With AM05, we obtain for Pd₃Si₂ [P6̄m2] (remark: without LO-TO splitting) a highest zone-center phonon of 404 cm-1.

Calculations on NaNdS₂ [R3̄m] with PBE yield a lattice constant a of 4.130 Å, a lattice constant c of 19.89 Å, a density of 3.922 g/cm³, a mean distance to the nearest neighbour of 2.867 Å, a shortest distance from Nd to its first shell of neighbours of 2.828 Å and a longest distance from Nd to its first shell of neighbours of 2.828 Å. In experiments on it, a = 4.089, c = 20.024 Å (powder, diffraction).

Calculations on ScCu₃In₂O₆ [C2/m] ((001) biaxial strain, ε = +0.8%) with PBEsol yield a volume of 14 Å³/atom.

Calculations on WGeSi [I4mm] (6 GPa) with PBEsol+SOC yield a density of states within about 0.2 eV of the Fermi level of 0.138 states/eV per atom.

With r²SCAN, we obtain for NaPO₃ (sodium metaphosphate) [R3̄c] (+3% (0001) biaxial strain, out-of-plane dimension fixed) a mean distance to the nearest neighbour of 1.672 Å, a shortest distance from P to its first shell of neighbours of 1.481 Å and a longest distance from P to its first shell of neighbours of 1.481 Å.

With PBEsol, we obtain for B27 titanium monosilicide (+3% uniaxial strain parallel to [100]) a lattice constant a of 6.648 Å, a lattice constant b of 3.582 Å, a lattice constant c of 4.940 Å, a density of 4.288 g/cm³, a mean distance to the nearest neighbour of 2.463 Å and a shortest distance from Si to its first shell of neighbours of 2.386 Å. As measured, TiSi (Pnma) has a = 6.55, b = 3.64, c = 4.99 Å (published cell of synthetic TiSi, on the paper's own axes). As measured, unstrained TiSi (orthorhombic, Pnma) has a density of 4.34 g/cm³ (printed as specific gravity).

Calculations on CsBrF [I4/mmm] ((001) biaxial strain, ε = -1.5%) with PBEsol yield an electron effective mass of 1.25 m_e.

With optB86b-vdW, we obtain for a two-dimensional structure of ordered In₀.₅Ga₀.₅S₀.₅Se₀.₅ (remark: doubtful) an ionization potential of 6.1 eV.

With GLLB-SC, we obtain for ordered Hf₀.₅Zr₀.₅O₂ [P4̄m2] a calculated smallest direct gap of 7.509 eV.

Calculations on Re₂CoSi [F4̄3m] (same cell size and shape as Mn₂CoSi) with PBE yield a magnetic moment of 0.3 μB/atom.

Calculations on GaAl₂B₂As₅ [Imm2] with PBEsol yield a shear modulus (Hill average) of 55.45 GPa, a Young's modulus (Hill average) of 138.1 GPa, a Poisson's ratio (Hill average) of 0.245, a Vickers hardness (empirical estimate) of 8.373 GPa and a longitudinal speed of sound in a polycrystal of 5.978 km/s.

With LDA, we obtain for ordered PbS₀.₂₅Se₀.₂₅Te₀.₅ [Pm] (remark: doubtful: the gap is so narrow that the bands may be inverted) an electron effective mass of 0.14 m_e.